Calculated properties

compound	symmetry	case	functional	remark	result	experimental value
Ni4RhNb	#216	-	PBEsol+DMFT	-	largest local d moment surviving at long times in the paramagnet 0.153 Bohr magnetons; max. d-shell μ_inst 1.747 Bohr magnetons	-
SnGa2Ti5	#69	Al on the Sn site (Al_Sn), substitution level 1/4	DFT (r2SCAN)	-	DOS near E_F (about ±0.4 eV) 1.155 states/eV per atom	-
HfTi4C5	I4/m	(110) surface, 9.8 Å film	DFT-LDA	-	WF 4.51 eV	-
RhCa3Sr	#2	(001) face, 7.0 Å thick film	DFT (r2SCAN)	-	γ_surf 0.50 J/m²	-
B3 BeTe	-	P on the Te site (P_Te), substitution level 1/27	DFT (PBEsol)	-	substitution energy 0.93 eV	-
MgHf4S8	C2/m	neutral Hf vacancy (site 1 of 2), 26-atom cell	DFT (r2SCAN)	-	DOS near E_F (about ±0.4 eV) 0.007 states/eV per atom	-
InVF3	#12	(010) face, 8.0 Å thick film	hybrid DFT (HSE06)	-	IP 3.81 eV	-
AgNiPt4	#123	-	hybrid DFT (HSE06)	-	total magnetic moment per atom 0.36 μ_B/atom	-
PtSnZrSe6	#8	-	MS1	-	m_e* 0.76 mₑ	-
MnMg2I3Br3	#1	-	rVV10	-	G_H 9.97 GPa; E_Hill 25.72 GPa; highest Gamma-point phonon wavenumber of the calculated cell 245.5 1/cm; largest local magnetic moment (spin contribution) 4.491 Bohr magnetons; ΔE_mix vs. P-31m Mg2MnI6 and P-31m Mg2MnBr6 10.57 meV/atom; Poisson's ratio (Voigt–Reuss–Hill average) 0.289	-
K2TeSe3	P21/c	(001) surface, 6.3 Å film	DFT (r2SCAN)	-	γ_surf 0.12 J/m²	-
chalcopyrite MgSiAs2	I-42d	Co substituting for Si, 1 in 10	hybrid DFT (HSE06)	-	theoretical largest energy gap near the Fermi level 1.146 eV; theoretical energy gap between occupied and unoccupied states 0.000 eV; net magnetic moment of the simulation cell (spin only) 1 Bohr magnetons; largest local magnetic moment (spin contribution) 2.005 Bohr magnetons	undoped MgSiAs2 (I-42d): band gap = 1.83 eV
Al5InBa5	#187	-	DFT-LDA	-	DOS near E_F (about ±0.4 eV) 0.657 states/eV per atom	-
Pb5Se2Te3	#12	Li on the Pb site (Li_Pb) (next to 6 Se), substitution level 1/15	DFT-LDA	-	theoretical largest energy gap near the Fermi level 0.668 eV; theoretical energy gap between occupied and unoccupied states 0.000 eV	-
NiAs-type AlP	#194	S on the P site (S_P), substitution level 1/24	hybrid DFT (HSE06)	-	DOS near E_F (about ±0.4 eV) 0.065 states/eV per atom	-
β-InSe	P63/mmc	Ta substituting for In, 1 in 16	r2SCAN+rVV10	-	net magnetic moment of the simulation cell (spin only) 2 Bohr magnetons; largest local magnetic moment (spin contribution) 1.061 Bohr magnetons	-
FeB-type ZrSi	-	(110) face, 9.9 Å thick film	HSE03	-	theoretical energy gap 0.00 eV	bulk ZrSi (B27, Pnma): band gap = 0 eV (metallic, no gap)
TaS5	P21/m	sheet, 1 layer	rVV10	-	ΔH_f -0.52 eV atom⁻¹	-
tetragonal MnN	-	Co on the Mn site (Co_Mn), substitution level 1/16	hybrid DFT (HSE06)	-	DOS near E_F (about ±0.4 eV) 0.172 states/eV per atom; spin polarization near the Fermi level 16.31 %; net magnetic moment of the simulation cell (spin only) 2.747 Bohr magnetons; largest local magnetic moment (spin contribution) 4.077 Bohr magnetons	-
LaPd5P	P4/mmm	Ca substituting for La, 1 in 4	DFT (r2SCAN)	-	DOS near E_F (about ±0.4 eV) 0.328 states/eV per atom	-
InBa2O3Br	#129	(100) face, 10.6 Å thick film	hybrid DFT (HSE06)	-	theoretical direct gap E_g,dir 2.746 eV	-
K2CsI2Br	#65	-	DFT-LDA	doubtful: it includes the strain energy of another functional's geometry	ΔE_mix vs. I4/mmm CsK2Br3 and I4/mmm CsK2I3 23.59 meV/atom	-
NiC4N2H8O4	C2/m	-	hybrid DFT (HSE06)	-	theoretical largest energy gap near the Fermi level 3.497 eV; theoretical energy gap between occupied and unoccupied states 3.497 eV; largest local magnetic moment (spin contribution) 1.708 Bohr magnetons	-
ZnPtHf	#63	-	DFT (r2SCAN)	-	V/N 17.0 A^3/atom	-